* 1T-TiTe2 (P-3m1, No. 164): HSE calculated SOC-corrected band gap 0.00 eV; vs experimental value: band gap = 0 eV (metallic, no gap)
* orthorhombic intermetallic ScHfIr (Pnma, No. 62): r²SCAN calculated SOC-corrected band gap 0.00 eV